Calculated properties

[HSEsol] CsSbS2 (space group P21/c): heat of formation = -0.81 eV atom⁻¹
[r²SCAN0] γ-trisilicon tetranitride (space group Fd-3m, #227), on the r2SCAN structure: calculated energy band gap = 5.89 eV; vs lab value: band gap = 5.05 eV (γ, spinel, direct)
[PBE] zinc-blende InP (space group F-43m): second-order elastic constant C33 = 86.8 GPa, second-order elastic constant C44 = 41.4 GPa, second-order elastic constant C66 = 41.4 GPa; vs lab value: C44 = 46 GPa (cubic ZnS structure)
[RPBE] A15 Zr₃Au: a = 5.564 angstrom; vs lab value: a = 5.482 Å (A15)
[CAM-B3LYP] Ca₅(BO₃)₃F (space group Cm, #8), on the r2SCAN structure: calculated energy band gap = 9.21 eV
[PBE] MgFe2O4 (space group Imma) (remark: the same as without the splitting, since it is a metal in PBE): maximum phonon frequency at Γ with the non-analytical term correction = 604 cm^-1
[r²SCAN+D4] B20 RuGe (space group P2₁3, #198): heat of formation = -0.29 eV atom⁻¹
[PBE] CaCl2-type calcium dibromide (space group Pnnm, #58): V/N = 34.2 Å^3/atom; vs lab value: volume = 32.74 Å³/atom (diffraction)